{"formula": "TiSi2O6", "sg": "C222", "case": "-2.4% uniaxial strain along [010]", "xc": "PET-OMat-S (machine-learned potential)", "cell volume per atom [Å³ per atom]": 15.9}
{"formula": "open-framework silicon (Si24)", "case": "at 2 GPa", "xc": "PET-MAD-S 1.6 (machine-learned potential)", "cell volume per atom [Å³ per atom]": 21.3, "measured": "Si (Fd-3m) at ambient pressure: volume = 20.02 Å³/atom (298 K, diffraction)"}
{"formula": "cubic lead zirconate", "xc": "SCAN", "cell volume per atom [Å³ per atom]": 14.3, "measured": "PbZrO3 (Pbam): volume = 14.27 Å³/atom (100 K, diffraction)"}
{"formula": "Zr2VS4Se2", "case": "sheet", "xc": "DFT-LDA", "work function [eV]": 5.94}